tetragonal Ga$_2$SiSe (No. 122); r²SCAN; calculated E$_g$ 1.38 eV
monoclinic Fe$_2$P$_2$O$_7$ (No. 12), (010) face, 12.0 Å thick layer; PBEsol+DMFT; calculated E$_g$ 3.78 eV
LaSc5Zn4 (P4/mmm), (110) surface, 9.4 Å film; HSE; calculated E$_g$ 0.00 eV
monoclinic InSbTe$_2$ (No. 11), two-dimensional (2D) nanosheet, 1-layer slab; r2SCAN+rVV10; calculated E$_g$ 0.00 eV
MnPd10 (C2/m), (001) surface, 11.8 Å film; HSE; calculated E$_g$ 0.00 eV
monoclinic Ba$_2$AgIn$_2$ (No. 12), (010) face, 5.2 Å thick layer; HISS; calculated E$_g$ 0.00 eV
rhombohedral BeCd$_2$ZnS$_4$ (No. 160), (11$\bar{2}$0) face, 7.7 Å thick layer; vdW-DF2; calculated E$_g$ 1.93 eV
orthorhombic V$_3$C (No. 59), (100) face, 8.3 Å thick layer; r2SCAN+D3(BJ); calculated E$_g$ 0.00 eV
trigonal GaB$_2$P$_2$Sb (No. 156), (11$\bar{2}$0) face, 7.2 Å thick layer; HSEsol; calculated E$_g$ 0.88 eV
orthorhombic CdTe (No. 59); HSE; calculated E$_g$ 1.56 eV [lab value: CdTe (F-43m): band gap 1.44 eV]
trigonal SrAgCu$_2$Sb$_2$ (No. 164), (10$\bar{1}$0) face, 3.8 Å thick layer; HSE; calculated E$_g$ 0.00 eV
MgZn2-type KAg$_2$, (10$\bar{1}$0) face, 5.0 Å thick layer; r²SCAN; calculated E$_g$ 0.00 eV